Simulation summary

crystal	symmetry	functional	remark	E_f [eV atom⁻¹]	measured
WOF4 (tungsten oxytetrafluoride)	P-1	RPBE	it relaxed far from the starting structure	-2.6	WOF4 (C2/m): formation enthalpy -1394.4 kJ/mol (298.15 K)
Ruddlesden-Popper Ba3Zr2S7	P4_2/mnm	r2SCAN+D4	-	-2.2	-
Tl2Ba2CaCu2O8	I4/mmm	r2SCAN	-	-1.7	-
full-Heusler Co2FeGe	-	PET-OMATPES (a learned potential that was trained on r2SCAN), at its own relaxed structure and not DFT's	-	-0.2	formation enthalpy -46.39 kJ/mol (powder, 298 K, high-temperature direct synthesis calorimetry)